First-principles data

Task: estimate the r2SCAN meta-GGA result for a neutral oxygen interstitial defect in Al3N4Sc in Amm2 (64-atom cell, from the pure elements).
Answer: formation energy 0.07 eV

Q: What does revPBE0 give for a zinc dopant on an aluminum site (site 2 of 5) in Al5As4GaSb2 in P3m1 (1 in 20) (remark: doubtful)?
A: The computed maximum gap around the Fermi energy is 1.192 eV, the total spin moment m_s of the cell is 0.000 Bohr magnetons and the largest local spin magnetic moment μ_spin is 0.000 Bohr magnetons.

Task: estimate the r2SCAN meta-GGA result for a neutral vacancy on the antimony sublattice (site 1 of 3) in In7P4Sb3 in P1 (28-atom cell).
Answer: computed HOMO-LUMO energy gap ΔE_HL 0.000 eV

Task: estimate the r²SCAN+D4 result for a neutral vacancy on the sodium sublattice in a sheet of AlNaP2Se6 (40-atom cell, from the pure elements) (remark: doubtful: it includes the strain energy of another functional's geometry).
Answer: formation energy 3.54 eV

Q: What does r2SCAN meta-GGA give for the BaBr2H4O2(0 0 1) surface in C2/c (11.4 Å film)?
A: The IP is 6.75 eV.

Q: What does r2SCAN meta-GGA give for AlAu2Zn2 in Cmc2_1?
A: The enthalpy of formation is -0.27 eV/atom.

Task: estimate the DFT (PBEsol) result for a cerium dopant on a gadolinium site in anti-ThCr2Si2-type BiGd2O2 (10% Ce) (remark: doubtful).
Answer: spin polarisation near the Fermi level -4.46 %

Task: estimate the DFT (PBEsol) result for a (101) film of Ca3La4 (about 11 Å thick ({771} on the underlying cubic axes), with Ba for the outermost Ca).
Answer: computed E_gap 0.00 eV

Task: estimate the HISS result for La6Co6Ni6As11P in C222.
Answer: DOS near E_F (about ±0.4 eV) 0.333 states/eV per atom

Q: What does r2SCAN meta-GGA give for the Al2Ga3Sb5(1 0 0) surface in C2 (4.8 Å film)?
A: The electron affinity (EA) is 4.46 eV.

Q: What does r2SCAN meta-GGA give for a neutral aluminum-on-gold antisite defect (12-fold site) in Al3Au7 in P6_3mc (40-atom cell, Al-rich) (remark: doubtful)?
A: The formation energy is -0.18 eV.

Q: What does SevenNet-0 (machine-learned potential) give for Ga6La2Y in R-3m?
A: The cell volume per atom is 23.1 A^3/atom.

Q: What does r²SCAN+rVV10 give for a sheet of At4MgSn?
A: The electron affinity (EA) is 3.40 eV.

Q: What does HSEsol+SOC give for the lead dioxide(1 0 0) surface in Pnnm (12.5 Å film)?
A: The electron affinity (EA) is 7.73 eV.

Task: estimate the DFT-LDA result for the Cl6PoRb2(1 0 1) surface in I4/m (17.9 Å film).
Answer: electron affinity (EA) 3.63 eV

Task: estimate the SevenNet-0 (machine-learned potential) result for AgAuS2 in C2/m.
Answer: cell volume per atom 22.5 A^3/atom

Q: What does r²SCAN+D3(BJ) give for a sheet of S2Se2VZr in P2/m (1 layer)?
A: The cleavage energy E_cl is 0.39 J m⁻².

Task: estimate the r2SCAN meta-GGA result for a neutral Pt-on-Si antisite in TiPtSi in P63mc (36-atom cell).
Answer: mean outward relaxation of the nearest neighbours around the defect 0.020 Å and maximum change in position of a host atom 0.274 Å

Q: What does revTPSS give for CrSb3Se4S4 in C2/m (remark: doubtful: it includes the strain energy of another functional's geometry)?
A: The ΔH_mix relative to CrSb3S8 (R-3m) and CrSb3Se8 (R-3m) is 0.542 meV/atom.

Q: What does HSE06 hybrid DFT give for a nickel dopant on an aluminum site in delafossite silver aluminate in R-3m (14.3% Ni)?
A: The computed maximum gap around the Fermi energy is 2.077 eV, the computed HOMO-LUMO energy gap ΔE_HL is 0.000 eV, the total spin moment m_s of the cell is 1 Bohr magnetons and the largest local spin magnetic moment μ_spin is 1.306 Bohr magnetons.
In the lab, undoped AgAlO2 (R-3m) shows an optical gap of 3.6 eV (powder, diffuse reflectance).

Task: estimate the DFT (PBEsol) result for the Ru2Ti3(1 1 0) surface in P4/mmm (4.3 Å film).
Answer: DOS near E_F (about ±0.2 eV) 0.832 states/eV per atom

Q: What does HSE12+SOC give for the (101) surface of InBi in P4/nmm (10.4 Å film) (remark: doubtful: it includes the strain energy of another functional's geometry)?
A: The surface energy γ is 0.30 J m⁻².

Task: estimate the r2SCAN meta-GGA result for the (10-10) surface of TeO3 in R-3c (5.7 Å film).
Answer: surface energy γ 1.36 J m⁻²

Q: What does TPSS give for a neutral vacancy on the zirconium sublattice in AgZn6Zr2 in P6/mmm (27-atom cell, from the pure elements) (remark: doubtful: it includes the strain energy of another functional's geometry)?
A: The formation energy is 2.68 eV.